At the LDA level, trigonal AlGa3P2Sb2 in No. 156 shows a N(E) within ~0.4 eV of EF of 0.077 states/eV per atom. According to PET-OMAD-S (machine-learned potential), MoCuAl4 in P4/mmm has a modulus of rigidity (Hill average) of 23.12 GPa, a VRH-averaged elastic modulus E of 64.53 GPa, a second-order elastic constant C11 of 109.6 GPa, a second-order elastic constant C12 of 107.7 GPa, a second-order elastic constant C13 of 86.51 GPa and a second-order elastic constant C33 of 146.8 GPa. At the rev-vdW-DF2 level, Cu substituting for Ag in AgAlO2 in P63/mmc (1 in 8) (remark: doubtful: it includes the strain energy of another functional's geometry) shows a substitution energy of -0.21 eV. At the optB88-vdW level, a neutral tin interstitial (Sn_{i}) in orthorhombic SnIr2La5 in No. 69 (32-atom simulation cell, with respect to the elemental phases) (remark: doubtful: it includes the strain energy of another functional's geometry) shows an E_form of 0.36 eV. According to HSE06, monoclinic HgFr4AsP in No. 11 has an enthalpy of formation of -0.37 eV atom⁻¹. According to WC, the (100) surface plane of monoclinic Bi2Mg2Sr in No. 12 (9.8 Å slab) has an E_vac − EF of 3.95 eV. At the HSE06 level, Ni substituting for Pb in α-PbO in P4/nmm (1 in 16) (remark: doubtful: it includes the strain energy of another functional's geometry) shows a substitution energy of -0.04 eV. According to LDA, Sb substituting for Se in NiCo2Se4 in I41/amd (1 in 16) (remark: doubtful: it includes the strain energy of another functional's geometry) has a substitution energy of 0.81 eV. According to HSE06, nitrogen-site carbon (C_{N}) (site 5 of 6) in triclinic WBaN3 in No. 1 (1 out of 18) has a calculated largest spacing between adjacent energy levels near the Fermi level of 1.063 eV, a calculated E_LUMO − E_HOMO of 1.063 eV, a net spin magnetic moment per cell of 1 μB and a largest on-site spin moment of 0.164 μB. According to GGA-PBEsol, a neutral H interstitial in Sc3Ru3Ge2Si in P-62m (27-atom cell, from the pure elements) has an E_form of -0.08 eV. Experimentally, bulk C (diamond, Fd-3m) has a band gap of 5.5 eV. According to r²SCAN, the (111) surface of C in Fd-3m (6.2 Å film, hydrogen-capped) has a calculated energy gap of 3.32 eV. At the GGA-PBEsol level, the (010) surface of TaNbMoP3 in Cm (8.2 Å film) shows an E_vac − EF of 4.28 eV. At the HSE06+D3(BJ) level, iodine-site chlorine (Cl_{I}) (2-fold site) in rhombohedral Bi6PbPtI12 in No. 148 (1 out of 24) shows a calculated largest spacing between adjacent energy levels near the Fermi level of 1.774 eV and a calculated E_LUMO − E_HOMO of 1.774 eV. At the GGA-PBEsol level, Zn substituting for Ni in MoNiCu2 in P4mm (1 in 8) shows a N(E) within ~0.4 eV of EF of 0.621 states/eV per atom. According to GGA-PBEsol, a (10-10) film of Al3NiTi2 (approximately 9 Å thick, indexed in the ordered unit cell, with Pt on the outermost Al sites) has a calculated energy gap of 0.00 eV. At the HSE03 level, vanadium-site niobium (Nb_{V}) (site 1 of 2) in orthorhombic V3CaSb4 in No. 69 (1 out of 12) shows a N(E) within ~0.4 eV of EF of 0.611 states/eV per atom. According to LDA, monoclinic V2TaN in No. 12 (remark: doubtful: it includes the strain energy of another functional's geometry) has an enthalpy of formation of -1.04 eV atom⁻¹. According to vdW-DF-cx, germanium-site indium (In_{Ge}) in hexagonal AuLaGe in No. 187 (1 out of 12) (remark: doubtful: it includes the strain energy of another functional's geometry) has a substitution energy of 0.58 eV. At the HSEsol level, the (100) surface plane of tetragonal CuTi2H2 in No. 139 (4.7 Å slab) (remark: doubtful: it includes the strain energy of another functional's geometry) shows a surface energy of 2.13 J m-2. At the SevenNet-0 (machine-learned potential) level, tantalum-site magnesium (Mg_{Ta}) in trigonal tantalum disilicide (TaSi2) in No. 153 (1 out of 9) shows a substitution energy of 2.15 eV. According to rVV10, a sheet of monoclinic V2MnS6 in No. 12 (2 layers thick) (remark: doubtful) has a N(E) within ~0.2 eV of EF of 0.388 states/eV per atom, a DOS spin polarization near EF of -45.07 % and a largest on-site spin moment of 1.845 μB. According to HISS, the (010) surface plane of monoclinic Sn2Pt in No. 14 (13.1 Å slab) (remark: doubtful: it includes the strain energy of another functional's geometry) has a surface energy of 0.87 J m-2. At the mBEEF level, monoclinic Ni2Co2GeSi3 in No. 6 shows a N(E) within ~0.4 eV of EF of 0.298 states/eV per atom. According to r²SCAN, the (110) surface plane of cubic ZnCuAuHf in No. 216 (6.7 Å slab) has a mean NN distance of 2.682 Å, a slab thickness between the outermost nuclei of 4.574 Å and a minimum nearest-neighbour distance of 2.653 Å.